Computed values

Hg₂Mg₂SSe₃ [R3m] (under uniaxial strain of -0.75% in the [11̄00] direction) was studied in HSE, where its calculated smallest valence-to-conduction band gap at the same k-point equals 0.920 eV, its strain energy equals 0.000 meV per atom and its axial stress under uniaxial loading (tensile positive) equals -0.365 GPa.
Experiment gives Sb2O3 (Pccn) an optical gap of 3.32 eV (taking the transition as direct, at an unstated temperature, by diffuse reflectance, on a powder). Within HSE06@PBE, Sb₂O₃ [Pmmn] is found to have a calculated smallest valence-to-conduction band gap at the same k-point of 2.046 eV.
Within HSE, SnAg₄GeSe₂Te₄ [Cm] is found to have a calculated smallest valence-to-conduction band gap at the same k-point of 0.598 eV.
SbS2 [C2/m] was studied in HSE06+D3, where its calculated smallest valence-to-conduction band gap at the same k-point equals 1.487 eV.
As measured, unstrained PbHfO3 (perovskite, Pbam) has a band gap of 3.4 eV (optical measurement). Within PBE0, lead hafnium oxide (PbHfO₃) [Ima2] (+4.5% shear deformation between [001] and [010]) is found to have a calculated smallest valence-to-conduction band gap at the same k-point of 4.035 eV.
Within PBE0@PBE, Y2HfO5 [Cmcm] (+2.4% biaxial strain in the (001) plane, other dimensions held) is found to have a calculated smallest valence-to-conduction band gap at the same k-point of 6.545 eV.
HfSSe [C2/m] was studied in r²SCAN+D3(BJ), where its calculated smallest valence-to-conduction band gap at the same k-point equals 1.092 eV.
Within AM05, gold aluminum selenide (AuAlSe₂) [I4̄2d] is found to have a calculated smallest valence-to-conduction band gap at the same k-point of 0.235 eV.
Within SCAN+rVV10, beryllium silver tin selenide (BeAg₂SnSe₄) [I4̄2m] (remark: doubtful: the gap is so narrow that the bands may be crossed or inverted) is found to have a calculated smallest valence-to-conduction band gap at the same k-point of 0.050 eV.
Within PBE0, AuCuRb₂Cl₂Br₄ [I4/mmm] (under an applied pressure of 1 GPa) is found to have a calculated smallest valence-to-conduction band gap at the same k-point of 1.627 eV.
Mg₂BaSi₂O₇ [C2/c] (under uniaxial strain of +1% in the [100] direction) was studied in HSE, where its calculated smallest valence-to-conduction band gap at the same k-point equals 6.535 eV and its hole effective mass (harmonic mean over directions) equals 5.200 m_0.
Mg2SnSiN4 [I-42m] (at 1.5 GPa) was studied in r²SCAN, where its calculated smallest valence-to-conduction band gap at the same k-point equals 2.436 eV.
Within DD-r²SCANH, MgZn₂Si₂O₇ [P4̄2₁m] is found to have a calculated smallest valence-to-conduction band gap at the same k-point of 5.929 eV.
Within HSE12s, Sn4Ge4SeSTe6 [P-1] is found to have a calculated smallest valence-to-conduction band gap at the same k-point of 0.361 eV.
Within HSE, Al₅As₃Se₃ [Pmm2] (under an applied pressure of 1 GPa) is found to have a calculated smallest valence-to-conduction band gap at the same k-point of 2.064 eV and a hole effective mass (harmonic mean over directions) of 0.920 m_0.
Within HSE, gallium aluminum indium nitride (Ga₄AlInN₆) [R3] (biaxial ε_∥ = +1%, (112̄0) plane) is found to have a calculated smallest valence-to-conduction band gap at the same k-point of 2.893 eV, a strain energy of 2.637 meV per atom and a direction-averaged in-plane stress σ_ip (positive for tension) of 3.630 GPa.
CdZn₂Sn₃Se₃Te₃ [P31m] was studied in HSE12s, where its calculated smallest valence-to-conduction band gap at the same k-point equals 1.722 eV.
Within r²SCAN, 2H delafossite AlAgO₂ (+3.6% shear deformation between [112̄0] and [11̄00]) is found to have a calculated smallest valence-to-conduction band gap at the same k-point of 2.957 eV.
Within LAK, Sn₃SeTe₂ [P3̄m1] (under uniaxial strain of -0.5% in the [0001] direction) is found to have a calculated smallest valence-to-conduction band gap at the same k-point of 0.283 eV.
Measurements on unstrained Ga0.5In0.5P (alloy, F-43m) find a band gap of 1.92 eV (298 K, totally disordered alloy, near 1:1 Ga:In). Within DFT-LDA, CuAu-type GaInP₂ (biaxial ε_∥ = -1.2%, (001) plane) is found to have a calculated smallest valence-to-conduction band gap at the same k-point of 0.808 eV.
Within HSE06+D3, Pt₂TiSSe₅ [Cm] (fixed HfPt₂SSe₅ cell) is found to have a calculated smallest valence-to-conduction band gap at the same k-point of 1.211 eV.
Within HSE, CdZnNaKSbP [P3m1] is found to have a calculated smallest valence-to-conduction band gap at the same k-point of 0.921 eV and a median of the optical transition energies of 3.806 eV.
Within HSE06@PBE, molybdenum tungsten oxide (MoWO₆) [P4mm] (under uniaxial strain of -2.4% in the [110] direction) is found to have a calculated smallest valence-to-conduction band gap at the same k-point of 1.403 eV.
Within HSEsol, Bi₂CdMgNaRb [Pmm2] (remark: doubtful: the gap is so narrow that the bands may be crossed or inverted) is found to have a calculated smallest valence-to-conduction band gap at the same k-point of 0.160 eV.